Computed values

When tetragonal AlInO3 in No. 140 is calculated with AM05, the volume is 10.0 Å^3/atom.
We ran revPBE on Ge3Si3N8 in P31c (remark: doubtful: it includes the strain energy of another functional's geometry) and found that its formation energy per atom is -0.42 eV per atom.
We ran GGA-PBEsol on rhombohedral AlBi2O6Ti in No. 148 (+2.4% (0001) biaxial strain) and found that its strain perpendicular to the (0001) plane is -1.819 %.
When cubic Cd3Pd in No. 221 is calculated with GGA-PBE, the calculated density is 9.519 g/cm³.
When monoclinic Ge2Si2Ti3V in No. 6 (+1.2% (010) biaxial strain) is calculated with LAK, the calculated band gap is 0.00 eV.
When trigonal Hg6S2Se3Te in No. 156 (-1% (0001) biaxial strain) is calculated with r²SCAN, the strain perpendicular to the (0001) plane is 0.878 %.
We ran PET-OMAD-S (machine-learned potential) on monoclinic InN2Tl in No. 8 and found that its bulk modulus is 115 GPa.
We ran EAM (force field) on Cu3Al in P63/mmc and found that its total-energy difference E − E_Pmmm is -26.93 meV/atom.
We ran DFT-LDA on hexagonal C3HfV4 in No. 194 (external pressure of 7.5 GPa) and found that its density of states N(E) averaged over approximately E_F ± 0.4 eV is 0.679 states/eV per atom.
We ran GGA-PBE on orthorhombic CoRuSi6Ti in No. 44 and found that its formation energy per atom is -0.40 eV per atom.
When WMo3S8 in Pmm2 (+3.6% shear strain between [100] and [010]) is calculated with DFT-LDA, the calculated minimum direct energy gap is 1.390 eV.
We ran GGA-PBEsol on monoclinic ordered CuIn0.5Al0.5O2 in No. 12 (-1% (001) biaxial strain) and found that its a is 11.38 Å, its length of lattice vector b is 3.023 Å, its cell parameter along the c axis is 5.455 Å, its calculated density is 5.938 g/cm³, its mean nearest-neighbor separation is 1.873 Å and its min. In–1NN distance is 2.138 Å.
When rhombohedral BrINi in No. 160 is calculated with rev-vdW-DF2, the volume is 26.1 Å^3/atom.
We ran SCAN on orthorhombic ordered In0.75Al0.25P in No. 47 (remark: doubtful: it includes the strain energy of another functional's geometry) and found that its formation energy per atom is 0.16 eV per atom.
We ran GGA-PBEsol on chalcopyrite copper gallium diselenide in No. 122 and found that its volume is 21.5 Å^3/atom. In the lab, CuGaSe2 (I-42d) shows a volume of 21.76 Å³/atom (293 K, diffraction).
We ran DFT-LDA on rhombohedral MgSe2Sr in No. 166 and found that its calculated band gap is 2.12 eV.